Computed values

| Formula | Space group | Case | measured | Method | Volume [Å³/atom] |
|---|---|---|---|---|---|
| Zn2SnO4 | #65 | - | - | CAM-B3LYP | 12 |
| ordered GaP0.75As0.25 | #160 | - | - | PET-OMAD-S (machine-learned potential) | 21 |
| CdGeN2 | #119 | - | - | LAK | 22 |
| AlBN2 | Pmc21 | - | - | DFT (PBEsol) | 8 |
| Bi2P2Te4I3Br | #8 | - | - | r²SCAN+D3(BJ) | 34 |
| Zn3GeN | Pm-3m | - | - | N12 | 14 |
| Mg3BN3 | #123 | uniaxial strain ∥ [110]: +2.4% | unstrained Mg3BN3 (P63/mmc): volume 12.46 Å³/atom (diffraction) | DFT (r2SCAN) | 11 |
| Cs3OI | #221 | - | - | PBEsol+D4 | 38 |
| Ti3NbV2Bi2 | #107 | - | - | DFT (PBEsol) | 17 |
| Na2HgSiSSe3 | #8 | - | - | DFT (r2SCAN) | 25 |
| MgYInCu | #216 | - | - | PET-OMat-S (machine-learned potential) | 21 |
| Ca2Pt3Cu | #166 | - | - | r²SCAN+SOC | 18 |
| Bi2Se2IBr | #6 | uniaxial strain ∥ [001]: +0.8% | - | DFT-LDA | 31 |
| W2IrRu | #139 | - | - | MACE-MPA-0 (machine-learned potential) | 15 |
| GaAl2P3 | #156 | uniaxial strain ∥ [0001]: -0.8% | - | DFT (r2SCAN) | 20 |
| Sc4Te7Se | P1 | - | - | DFT (PBEsol) | 28 |